| Crystal | Symmetry | Case | Method | Remark | Result | experimental value |
|---|---|---|---|---|---|---|
| Al₂Si₂O₇ | C2/m | - | GGA-PBEsol | - | bulk modulus K 200 GPa | - |
| LiNiRhSc | F-43m | - | vdW-DF-cx | - | E_form -0.38 eV atom⁻¹ | - |
| Pb₂VCl₆ | C2/m | - | rVV10 | - | atomic volume 26.0 Å3/atom | - |
| K₂Sr₂AsPO₈ | Amm2 | - | GGA-PBEsol | - | theoretical energy gap 4.03 eV | - |
| NiCoZrHf | Amm2 | - | SevenNet-0 (machine-learned potential) | without LO-TO splitting | highest phonon wavenumber at q = 0 (without LO–TO splitting) 201 cm-1 | - |
| β-Mo₂ZrO₈ | - | +2% uniaxial strain along [100], other dimensions held | r²SCAN | - | static dielectric constant ε0 14.8 | - |
| kesterite Cu2ZnSnSe4 | I-4 | - | HISS | - | theoretical smallest valence-to-conduction band gap at the same k-point 1.419 eV | band gap = 1.0 eV (direct) |
| CdCa₂O₃ | P-3m1 | - | GW (G0W0 from r2SCAN) | - | theoretical energy gap 4.15 eV | - |
| HfCrAs₂ | P-3m1 | - | r²SCAN | - | mean density of states in a window of roughly ±0.4 eV centred on EF 0.416 states/eV per atom; max. atomic spin moment ms 3.162 μB | - |
| ZrS₂ | R-3m | +2% biaxial strain in the (0001) plane, other dimensions held | rev-vdW-DF2 | - | strain energy 8.658 meV/atom; avg. in-plane stress (+ = tension) 2.935 GPa | - |
| Li₂O | P4₂/mnm | -1.2% biaxial strain in the (110) plane | r2SCAN+D3(BJ)-ATM | - | wavenumber of the lowest-lying optical phonon at the Brillouin zone centre (negative if imaginary) 131.8 cm-1; mean clamped-ion dielectric constant 2.811; mean long-wavelength refractive index 1.677 | unstrained Li2O (Fm-3m): electronic permittivity = 2.68 (infrared reflectivity), refractive index = 1.644 (at 589.3 nm, 293 K) |
| SrCaCuGa | R3m | - | SevenNet-l3i5 (machine-learned potential) | - | E_form -0.26 eV atom⁻¹ | - |